Computed values

At the DFT-PBEsol level, monoclinic GaZr2S4 in P2/m shows a cell volume per atom of 22.6 A^3/atom.
At the DFT (LDA) level, tetragonal PbMg2SiP4 in I-4 shows a cell volume per atom of 22.8 A^3/atom.
According to DFT-PBEsol, Ba4Mg4Bi2SbAsH4 in Pm has a cell volume per atom of 24.3 A^3/atom.
According to MACE-MPA-0 (machine-learned potential), rhombohedral WTi6O12 in R-3 has a cell volume per atom of 10.7 A^3/atom.
At the PET-OMat-S (machine-learned potential) level, hexagonal Sn6RuCo3Zr6 in P-6 shows a cell volume per atom of 19.6 A^3/atom.
At the DFT-r2SCAN level, orthorhombic SnSrBaO4 in Cmcm shows a cell volume per atom of 15.7 A^3/atom.
As measured, SiC (24-layer polytype, R3m) has a volume of 10.37 Å³/atom (diffraction). According to N12, tetragonal SiC in P42/mnm has a cell volume per atom of 10.5 A^3/atom.
According to HISS, Al2InAs3 in Cmc21 has a cell volume per atom of 24.2 A^3/atom.
At the DFT-HSE06 level, orthorhombic Ag3AsSe4 in Pmn21 shows a cell volume per atom of 26.4 A^3/atom.
As measured, Ag (P63/mmc) has a volume of 17.81 Å³/atom (diffraction). According to PET-OMat-S (machine-learned potential), 2H-Ag has a cell volume per atom of 17.9 A^3/atom.
At the DFT-r2SCAN level, wurtzite BeSe in P63mc shows a cell volume per atom of 17.3 A^3/atom.
At the DFT-r2SCAN level, monoclinic InZr4Hf in P2/m shows a cell volume per atom of 22.6 A^3/atom.